Computed values

Pb$_2$Cd$_4$Se$_3$Te$_3$ (Cm), at a pressure of 3 GPa by SevenNet-l3i5 (machine-learned potential) -> volume 31 Å³/atom
Cr3Te2Se2 (C2/m) by GGA-PBEsol -> volume 21 Å³/atom
Nb2 Re1 S4 Se2 (No. 156) by rVV10 -> volume 21 Å³/atom
CrVNbN$_3$ (I4mm) by DFT-LDA -> volume 9 Å³/atom
Fe3Ir2Ni5 (P3m1) by PET-OMat-S (machine-learned potential) -> volume 12 Å³/atom
CoRu$_2$Cu (P4/mmm) by GGA-PBEsol -> volume 12 Å³/atom
C$_4$O$_2$S$_4$ (P2$_1$/c), at a pressure of 1 GPa by PET-OMat-S+D3(BJ) (machine-learned potential) -> volume 16 Å³/atom; vs expt.: C4O2S4 (P21/c) at ambient pressure: volume 17.27 Å³/atom (293 K, diffraction)
Mo$_2$VReTe$_8$ (Imm2), -1% isotropic strain within the (010) plane by r2SCAN+rVV10 -> volume 25 Å³/atom